1. potassium palladium sulfide K2PdS2 (space group #36): HSE06 (remark: doubtful: it includes the strain energy of another functional's geometry) E_f -1.0 eV atom⁻¹
2. Sb4AlN5 (space group I-4m2): r2SCAN+D3(BJ)-ATM+SOC E_f 0.4 eV atom⁻¹
3. intermetallic MgLaMn2Al (space group #119): PET-OMat-S (machine-learned potential) (remark: doubtful: it relaxed to a cell whose proportions differ from the given one's by over 8%) V/N 21 Å³/atom
4. BaAuZnGa2 (space group I-4m2): HSE06 DOS near EF (about ±0.2 eV) 0.480 states/eV per atom, modulus of rigidity (Hill average) 23.54 GPa, Young's modulus E in the Hill approximation 61.77 GPa, c11 102.8 GPa, c12 17.53 GPa, c13 45.97 GPa
5. TaRu2 (space group P-6m2): vdW-DF3-opt2 E_f 0.0 eV atom⁻¹
6. Y2CSe (space group #166): HISS V/N 20 Å³/atom
7. BaSrBi2B2S8 (space group #8): r2SCAN+D3(BJ) (remark: doubtful: it includes the strain energy of another functional's geometry) excess enthalpy over a mechanical mixture of C2/m BaBiBS4 and C2/m SrBiBS4 1.470 meV per atom
8. intermetallic Zr2MoAu (space group #225): PBEsol V/N 19 Å³/atom
9. Al2SiS (space group #122), -1% [100] uniaxial strain: r2SCAN E_strain 0.437 meV per atom, uniaxial stress σ (positive in tension) -0.625 GPa
10. WNbS2Se2 (space group #38): HSE06+D3(BJ) DOS near EF (about ±0.4 eV) 0.376 states/eV per atom
11. SrNbO2 (space group C2/m), on the lattice of SrVO2: PBEsol+U calculated VBM–CBM gap 0.0 eV
12. NbS2F2 (space group #2), under 1 GPa pressure: DD-RSH-CAM calculated VBM–CBM gap 3.5 eV
13. columbium (space group #166): r2SCAN DOS near EF (about ±0.2 eV) 1.435 states/eV per atom, average Fermi velocity 5.842 10⁵ m/s, direction-averaged ωp 9.247 eV, Drude plasma frequency for light polarized in the basal plane 9.105 eV, c-axis Drude plasma frequency 9.524 eV, (ρλ)_avg over directions 3.946 10⁻¹⁶ Ω m² [observed: Nb (Im-3m): plasma energy = 7.21 eV (from infrared Drude fit, optical), plasma energy = 7.91 eV (from infrared Drude fit, optical), product of resistivity and mean free path = 3.72 10⁻¹⁶ Ω m² (the material constant of Mayadas et al.)]
14. intermetallic TaVNi6 (space group #65), +1% [100] uniaxial strain: r2SCAN DOS near EF (about ±0.2 eV) 0.524 states/eV per atom, E_strain 1.045 meV per atom, uniaxial stress σ (positive in tension) 3.051 GPa
15. intermetallic Co2Pd3Pt3 (space group #69): r2SCAN V/N 14 Å³/atom
16. ordered InAs0.2Sb0.8 (space group #119): r2SCAN E_f -0.3 eV atom⁻¹
17. cadmium mercury zinc sulfide CdHgZn2S4 (space group #160), -3% [11-20] uniaxial strain: HSE06 V/N 22 Å³/atom
18. silver aluminum tin telluride AgAlSnTe4 (space group #82): PBEsol conduction-band effective mass 0.32 mₑ
19. Ga4P2AsSb (space group #156): PET-OMat-S (machine-learned potential) (remark: without LO-TO splitting) maximum zone-center phonon frequency (no LO-TO splitting) 342 cm⁻¹
20. intermetallic BaPdZnIn (space group #160): r2SCAN V/N 27 Å³/atom
21. In2Al4P3Bi3 (space group #156): r2SCAN E_f -0.2 eV atom⁻¹
22. zinc-blende boron monoarsenide, +3% strain along [001], no Poisson relaxation: PBEsol+D3 lowest zone-centre optic mode frequency (negative when imaginary) 679.2 cm⁻¹
23. YO2 (space group C2/m), on the lattice of LuO2: HSE06 calculated direct band gap 6.054 eV
24. Hf2SnSTe5 (space group Cm): HSE06+D3(BJ) calculated VBM–CBM gap 0.0 eV
25. barium indium gallium germanide BaInGa2Ge (space group #44): optB88-vdW DOS near EF (about ±0.2 eV) 0.312 states/eV per atom
26. ZnAlPSe (space group #160): B1WC V/N 21 Å³/atom
27. intermetallic BaSr2Mg (space group #123): r2SCAN calculated VBM–CBM gap 0.0 eV
28. intermetallic LuCo4Ga (space group #216): LDA (VWN) DOS near EF (about ±0.2 eV) 1.493 states/eV per atom, spin polarization near EF -57.77 %, maximum atom-resolved spin moment 1.139 μB
29. SrCaO4 (space group P2/c): SevenNet-0 (machine-learned potential) V/N 14 Å³/atom
30. intermetallic Sc2PdCu (space group #123), lattice parameters set to Sc2PdAg values: WC DOS near EF (about ±0.2 eV) 0.836 states/eV per atom, average Fermi velocity 4.387 10⁵ m/s
31. rutile magnesium difluoride: PBEsol lowest zone-centre optic mode frequency (negative when imaginary) 83.30 cm⁻¹, κl,avg (300 K) 20.16 W/m-K, κL (⊥ c, 300 K) 16.75 W/m-K, κL,c(300 K) 26.97 W/m-K, Tr(κL)/3 at 300 K with zero isotopic mass variance 20.44 W/m-K [observed: thermal conductivity = 0.151 W/(cm K), or 15.1 W/(m K) (293 K), thermal conductivity = 21 W/(m K) (single crystal, in the basal plane), thermal conductivity = 21 W/(m K) (rutile, single crystal, along c, 300 K)]
32. silver zinc indium selenide AgZnInSe3 (space group #1): HSE06 calculated VBM–CBM gap 1.0 eV